## monoclinic CaGe2O5
PET-MAD-S 1.6 (machine-learned potential) results
volume: 11.4 Å³ per atom
experimental value: CaGe2O5 (P1): volume = 11.28 Å³/atom (diffraction)

## NbMoCo (Cm), at a pressure of 5 GPa
hybrid DFT (HSE06) results
volume: 14.2 Å³ per atom

## Cr4Al11 (P-1), at a pressure of 12 GPa
MACE-MPA-0 (machine-learned potential) results
volume: 13.4 Å³ per atom

## Fe8RuNi (P3m1)
DFT (PBEsol) results
volume: 10.3 Å³ per atom

## ZrNbNi2Si4 (P4mm)
DFT (PBEsol) results
volume: 14.2 Å³ per atom

## Sc2O3 (Pbca), +2.4% biaxial strain parallel to (100)
DFT (r2SCAN) results
volume: 11.8 Å³ per atom
experimental value: unstrained Sc2O3 (Ia-3): volume = 11.96 Å³/atom (diffraction)

## Ag4Zn2Sn2SOTe6 (Cm)
DFT (r2SCAN) results
volume: 28.1 Å³ per atom

## Ge2Sn2S5Se3 (P3m1), at a pressure of 2 GPa
SCAN+rVV10 results
volume: 21.5 Å³ per atom

## CBr4 (I-42m), at a pressure of 2 GPa
DFT (LDA) results
volume: 23.5 Å³ per atom
experimental value: CBr4 (C2/c) at ambient pressure: volume = 31.88 Å³/atom (diffraction)

## C6Br6 (P2_1/c)
DFT (LDA) results
volume: 19.4 Å³ per atom

## ordered Si1.5Sn0.5C (P3m1), at a pressure of 12 GPa
r2SCAN+SOC results
volume: 14.1 Å³ per atom

## MgZn2O3 (P3m1), uniaxially strained by +2.4% along [11-20]
rigid-ion Morse (force field) results
volume: 11.8 Å³ per atom

## C4HN5 (P2_1/c), at a pressure of 2 GPa
PET-OMAD-S+D3(BJ) (machine-learned potential) results
volume: 10.7 Å³ per atom
experimental value: C4HN5 (P21/c) at ambient pressure: volume = 12.72 Å³/atom (200 K, diffraction)

## Co8NiAg (P3m1)
SevenNet-0 (machine-learned potential) results
volume: 11.8 Å³ per atom

## HgSnAs (C2)
PET-OMat-S (machine-learned potential) results
volume: 28.7 Å³ per atom

## Mg2HgC3N6 (C2/m)
DFT (PBEsol) results
volume: 11.8 Å³ per atom

## Ta2Ti3 (C2/m)
DFT (PBEsol) results
volume: 17.0 Å³ per atom

## Ti2Nb5 (C2/m)
MACE-MPA-0 (machine-learned potential) results
volume: 18.1 Å³ per atom

## La2BiTe (Cmme)
DFT (r2SCAN) results
volume: 35.6 Å³ per atom

## CsZnP (P-6m2), uniaxially strained by -1.6% along [1-100]
PBEsol+D3(BJ) results
volume: 25.9 Å³ per atom

## Mg3ZnV2O8 (R-3m)
DFT (PBEsol) results
volume: 10.4 Å³ per atom

## Ba5SnS6 (C2/m), -1.5% biaxial strain in the (100) plane
DFT (PBEsol) results
volume: 30.0 Å³ per atom

## RbInBiH (P3m1)
DFT (PBEsol) results
volume: 30.2 Å³ per atom

## bcc Ag, uniaxially strained by +1.2% along [001]
DFT (LDA) results
volume: 16.3 Å³ per atom
experimental value: unstrained Ag (Fm-3m): volume = 17.05 Å³/atom (293 K, diffraction)